Simulation summary

formula, space group, case, experimental value, theory, remark, result
AuRbTe2Zn, Cmme, biaxially strained by +2.4% in the (010) plane, -, PBEsol, -, theoretical Eg^dir 1.540 eV
Mg2Mn4SSe4Te, Cm, -, -, PBEsol, doubtful: the gap is so narrow that the bands may be inverted, hole effective mass (harmonic mean over directions) 0.300 m0
Y2AuPd3, P4mm, "+1.5% uniaxial strain along [100], other dimensions held", -, HSE06, -, theoretical electronic band gap 0.0 eV
ordered Ba0.8Sr0.2O, I4/m, -, -, SCAN+rVV10, doubtful, CBM effective mass 0.51 m0
PtTi, P4/nmm, -, -, PBEsol, -, electronic DOS in a window of about ±0.2 eV centered on the Fermi energy 1.106 states/eV per atom; Fermi velocity averaged over the Fermi surface 3.204 10⁵ m/s
FeNi2Se4, C2/m, parallel (FM) spin order, -, r2SCAN, doubtful: it relaxed to a cell whose proportions differ from the given one's by over 8%, electronic DOS in a window of about ±0.4 eV centered on the Fermi energy 0.472 states/eV per atom; spin polarization around the Fermi energy -48.28 %; max. atomic spin moment ms 3.306 μB
SnSi7, P-4m2, on the lattice of GeSi7, -, r2SCAN, -, theoretical Eg^dir 0.388 eV
Nb2Re2Se5Te3, P3m1, -, -, HSE06, -, electronic DOS in a window of about ±0.4 eV centered on the Fermi energy 0.338 states/eV per atom; spin polarization around the Fermi energy 17.32 %
Co3Ni2Pd, P3m1, -, -, MACE-MPA-0 (machine-learned potential), -, formation energy per atom 0.1 eV/atom
alpha-tungsten hexachloride, -, external pressure of 4.5 GPa, -, HLE17, -, hole effective mass (harmonic mean over directions) 0.932 m0
antifluorite lithium selenide, Fm-3m, -, volume 18.05 Å³/atom (diffraction), optB88-vdW, -, volume per atom 18 Å^3/atom
Cs2MgI4, P21/m, -, -, PET-MAD-S 1.6+D3(BJ) (machine-learned potential), -, bulk modulus 9 GPa
Ag4La5Si, P4/mmm, -, -, PBEsol, -, electronic DOS in a window of about ±0.2 eV centered on the Fermi energy 1.003 states/eV per atom
CuIn3La4, P4/mmm, -, -, r2SCAN, -, volume per atom 29 Å^3/atom
BiCa2O6Sc, R-3, -, -, MACE-MPA-0 (machine-learned potential), -, formation energy per atom -2.6 eV/atom
MgFeCu2N, P4/mmm, -, -, PBEsol+SOC, -, magnetic moment 0.0 μB/atom
Al2Ba3Ge2, Immm, -, -, PET-MAD-S 1.6 (machine-learned potential), -, bulk modulus 38 GPa
In6Pd, P4/mmm, -, -, LDA+SOC, -, formation energy per atom -0.1 eV/atom
Pt2Si2TiZr, P-4m2, -, -, r2SCAN, -, theoretical Eg^dir 1.359 eV
tetragonal dimolybdenum boride, -, biaxially strained by +1% in the (001) plane, -, r2SCAN, -, electronic DOS in a window of about ±0.2 eV centered on the Fermi energy 0.678 states/eV per atom; strain energy 3.936 meV per atom; average in-plane stress (σxx + σyy)/2 (tensile > 0) 4.963 GPa
Bi2GeTe4, R-3m, biaxially strained by +2% in the (10-10) plane, unstrained Bi2GeTe4 (R-3m): band gap 0.18 eV, vdW-DF-C09, -, theoretical electronic band gap 0.4 eV
Ba2O8P2Sr, R-3m, -, -, r2SCAN, -, formation energy per atom -3.2 eV/atom
Ga3Sc2, Immm, "under biaxial strain of +1.5% in the (100) plane, other dimensions fixed", -, PBEsol, -, electronic DOS in a window of about ±0.2 eV centered on the Fermi energy 0.741 states/eV per atom
Ca2Rh3V, R-3m, -, -, SevenNet-0 (machine-learned potential), -, G_Hill 26.62 GPa; isotropic Young's modulus in the Voigt–Reuss–Hill (VRH) scheme 74.04 GPa; elastic stiffness constant C11 151.0 GPa; elastic stiffness constant C12 83.73 GPa; elastic stiffness constant C13 91.62 GPa; elastic stiffness constant C33 193.0 GPa
H6RhY, R-3m, -, -, BLYP, -, theoretical electronic band gap 1.2 eV
Hg2Se7Zn5, I-4m2, -, -, Stillinger-Weber (force field), -, G_Hill 24.42 GPa; isotropic Young's modulus in the Voigt–Reuss–Hill (VRH) scheme 64.57 GPa; elastic stiffness constant C11 101.1 GPa; elastic stiffness constant C12 37.34 GPa; elastic stiffness constant C13 45.69 GPa; elastic stiffness constant C33 84.91 GPa
CrF6Li2Na, R-3, -, -, PBEsol, -, formation energy per atom -2.8 eV/atom
ZnSn2Se3, Immm, -, -, r2SCAN, -, volume per atom 25 Å^3/atom
Fe3NiO6, Cmmm, -3% uniaxial strain parallel to [001], -, HSE06, -, electronic DOS in a window of about ±0.2 eV centered on the Fermi energy 0.096 states/eV per atom; spin polarization around the Fermi energy -63.26 %; max. atomic spin moment ms 4.093 μB; strain energy 9.141 meV per atom; axial stress under uniaxial loading (tensile positive) -9.444 GPa
Mo2SSe3, Pm, on the lattice of Hf2SSe3, -, r2SCAN+rVV10, -, mean NN distance 2.518 angstrom; average nearest-neighbor distance at the 6-coordinate Mo site 2.619 angstrom
B3CFeMn3, Pm, biaxially strained by +1.6% in the (001) plane, -, HSE06, doubtful: it relaxed to a cell whose proportions differ from the given one's by over 8%, electronic DOS in a window of about ±0.2 eV centered on the Fermi energy 0.224 states/eV per atom; spin polarization around the Fermi energy -13.65 %; max. atomic spin moment ms 3.484 μB; strain energy 5.455 meV per atom; average in-plane stress (σxx + σyy)/2 (tensile > 0) 6.097 GPa
delta′-Ti2N, I41/amd, +2.4% uniaxial strain along [001], -, PBEsol+DMFT, -, highest long-lived on-site d-electron moment in the paramagnetic (PM) phase 0.094 μB; instantaneous d-shell moment (maximum over sites) 1.557 μB; m*/m_band 1.203